Simulation summary

Compound, Symmetry, Case, experimental value, Method, Remark, Result
Mg2Co3Pt3C2, #115, -, -, WC, -, density of states within about 0.2 eV of the Fermi level 0.677 states/eV per atom; spin polarisation near the Fermi level -25.14 %; largest spin moment on one atom 1.249 μB
CoNiGeSi, #26, -3% axial strain in the [100] direction, -, PBEsol, -, longest distance from Co to its first shell of neighbours 2.374 Å; mean transverse strain 1.232 %
C15 NbCr2, Fd-3m, -, volume = 14.13 Å³/atom (diffraction), MACE-MPA-0 (machine-learned potential), -, volume 14.1 Å³ per atom
RuFeGa2, #123, at p = 6 GPa, -, LDA, -, volume 11.9 Å³ per atom
SnSiC2, #115, -, -, LAK, -, theoretical smallest direct gap 2.652 eV
In2GaAlO6, #146, biaxially strained by +3% in the (11-20) plane, -, HSE06@PBE, -, theoretical smallest direct gap 3.492 eV
CrVAs2Cl2, #187, -, -, rev-vdW-DF2, doubtful, density of states within about 0.4 eV of the Fermi level 0.639 states/eV per atom; largest spin moment on one atom 0.000 μB; spin polarisation near the Fermi level 26.99 %
Sr2BiTaO6, #87, -, -, MACE-MPA-0 (machine-learned potential), -, energy of formation -2.68 eV per atom
Co2PtNiSi4, #6, at the lattice parameters of Ir2PtNiSi4, -, LDA, -, density of states within about 0.2 eV of the Fermi level 0.310 states/eV per atom
CoNiO2, #10, biaxially strained by +0.8% in the (100) plane, -, PET-OMat-S (machine-learned potential), doubtful, "energy relative to the unstrained cell 1.200 meV/atom; mean in-plane stress, positive in tension 2.404 GPa"
GaAlN2, P3m1, "-2.25% uniaxial strain along [0001], other dimensions held", -, HSE06@PBE, -, theoretical smallest direct gap 4.189 eV
Mn2SeTe, R3m, no spin, -, LAK, doubtful: it includes the strain energy of another functional's geometry, energy relative to the ferromagnetic start 3146 meV per Mn atom
Li2TiWO6, #146, -, -, PBE, -, volume 10.3 Å³ per atom
rutile MgF2, #136, at p = 5 GPa, MgF2 (P42/mnm) at ambient pressure: volume = 10.88 Å³/atom (diffraction), MACE-MPA-0 (machine-learned potential), -, volume 10.8 Å³ per atom
Li2CdSiO4, #20, "uniaxial strain ∥ [001]: +1.5%, transverse dimensions constant", -, PBE, -, mean distance to the nearest neighbour 1.807 Å; shortest distance from Cd to its first shell of neighbours 2.176 Å; longest distance from Cd to its first shell of neighbours 2.240 Å
Y3Si6N11, #100, -1% axial strain in the [001] direction, -, PBE, -, volume 12.0 Å³ per atom
In2Al3P2As3, #160, -, -, WC, -, theoretical band gap 0.89 eV
Ge9Si, #119, -, -, PBE+D3(BJ), -, energy of formation 0.02 eV per atom
Ni6TlAlN2, #123, biaxially strained by +2.25% in the (001) plane, -, PBE, -, theoretical band gap 0.00 eV
Ni, #225, biaxially strained by -0.5% in the (111) plane, -, MEAM (force field), -, "energy relative to the unstrained cell 0.720 meV/atom; mean in-plane stress, positive in tension -2.132 GPa"
KMgSb, P4/nmm, -, volume = 31.65 Å³/atom (diffraction), PBE, -, volume 32.6 Å³ per atom
Ga5AlP6, #6, -, -, PBEsol, -, volume 20.2 Å³ per atom
TiCrC2, R-3m, +1% uniaxial strain along [11-20], -, PBE, doubtful, theoretical band gap 0.00 eV
FeCoPtNi, #47, biaxially strained by +1.6% in the (010) plane, -, PET-OMat-S (machine-learned potential), -, volume 12.5 Å³ per atom
calcite-type ScBO3, -, [0001]–[1-100] shear strain: +3.6%, -, HSEsol, -, theoretical band gap 6.20 eV
LaYO3, #156, at p = 10 GPa, -, PBEsol, -, lattice constant a 3.732 Å; lattice constant c 5.665 Å; density 6.704 g/cm³; mean distance to the nearest neighbour 2.270 Å; shortest distance from Y to its first shell of neighbours 2.165 Å; longest distance from Y to its first shell of neighbours 2.201 Å
Ba2RuNbO6, #123, biaxially strained by -1.5% in the (110) plane, -, vdW-DF2, -, "density of states within about 0.2 eV of the Fermi level 0.292 states/eV per atom; spin polarisation near the Fermi level -45.17 %; largest spin moment on one atom 0.805 μB; energy relative to the unstrained cell 6.104 meV/atom; mean in-plane stress, positive in tension -4.567 GPa"
WMoTe4, P-6m2, at 3 GPa, -, r²SCAN+rVV10, -, theoretical smallest direct gap 1.055 eV
Ga7AlP3As5, #8, biaxially strained by +0.8% in the (001) plane, -, PET-OMAD-S+D3(BJ) (machine-learned potential), -, "energy relative to the unstrained cell 1.130 meV/atom; mean in-plane stress, positive in tension 1.040 GPa"
TaNbCN, #156, biaxially strained by -2.4% in the (0001) plane, -, PBEsol, -, lattice constant a 2.937 Å; lattice constant c 5.520 Å; density 12.07 g/cm³; mean distance to the nearest neighbour 2.176 Å; shortest distance from Nb to its first shell of neighbours 2.168 Å; longest distance from Nb to its first shell of neighbours 2.208 Å
Hg5STe4, #160, -, -, PBEsol, -, volume 32.7 Å³ per atom
Cd2Pb2S3Se, #156, -, -, PBEsol, -, energy of formation -0.45 eV per atom